Simulation summary

Cd2SSe in Cm; MACE-MPA-0+D3(BJ) (machine-learned potential); volume: 27.1 Å³/atom
MgZn₂Te₃ in #25, neutral vacancy on the Mg sublattice, 24-atom host supercell, chemical potentials taken from the elemental phases; PBE+D3(BJ) (remark: doubtful: it includes the strain energy of another functional's geometry); formation enthalpy: 3.28 eV
BiSbO4 in Cmmm, (010) surface, 7.4 Å film; GGA-PBE; nearest-neighbor distance averaged over all atoms: 2.063 Å; slab thickness between the outermost nuclei: 5.784 Å; minimum distance between any two atoms: 2.002 Å
1T'-molybdenum ditelluride; DFT-LDA (remark: doubtful: it includes the strain energy of another functional's geometry); ΔH_f: -0.22 eV atom⁻¹ [expt.: formation enthalpy -84 kJ/mol (powder, 298.15 K, quoted from O'Hare and Hope)]
IrCoSi₄ in #166, (112̄0) slab, 3.9 Å thick layer; GGA-PBE; density of states N(E) averaged over approximately E_F ± 0.2 eV: 0.474 states/eV per atom
Al3Co in Pm-3m, (111) surface, 10.8 Å film; SevenNet-0 (machine-learned potential); surface energy γ: 0.59 J/m²
L10 PtFe; AM05; magnetization M: 1.62 Bohr magnetons per atom [expt.: net moment 1.7 μB/atom]
HfZrS₄ in #164; HSE06 hybrid DFT; computed widest band gap in the vicinity of the Fermi level: 1.483 eV; computed electronic gap between occupied and empty levels: 1.483 eV
Pt₂GeSi in #51; GGA-PBEsol (remark: doubtful: it includes the strain energy of another functional's geometry); ΔH_f: -0.49 eV atom⁻¹
rammelsbergite (nickel diarsenide), (100) slab, 9.3 Å thick layer; GGA-PBE; vacuum work function: 4.71 eV
MnZnS₂ in #123, (110) slab, 7.3 Å thick layer; DFT-LDA; nearest-neighbor distance averaged over all atoms: 2.417 Å; slab thickness between the outermost nuclei: 5.120 Å; minimum distance between any two atoms: 2.381 Å
Co₃PtSi₄ in #146; r2SCAN meta-GGA; density of states N(E) averaged over approximately E_F ± 0.4 eV: 0.348 states/eV per atom